First-principles data

- CuTlSe2 (#115): MACE-MPA-0 (machine-learned potential) volume per atom 26.6 Å3/atom [measured: CuTlSe2 (I-42d): volume 24.81 Å³/atom (diffraction)]
- Zr4TiN5 (R-3m): rMS-RPBEl volume per atom 11.6 Å3/atom